crystal & space group & system & functional & V/N [Å3/atom] & measured \\
\hline
wurtzite SeZn & P6_3mc & -2% biaxial strain parallel to (0001) & PBE & 23 & unstrained SeZn (P63mc): volume = 22.39 Å³/atom (diffraction) \\
cubic MgNa3Se4Y & P-43m & - & r2SCAN & 29 & - \\
YNi2B2C & I4/mmm & -2% biaxial strain in the (001) plane & vdW-DF-cx & 10 & - \\
Sn2Ge5Si5 & P3m1 & +1% uniaxial strain along [11-20] & GFN1-xTB (tight binding) & 25 & - \\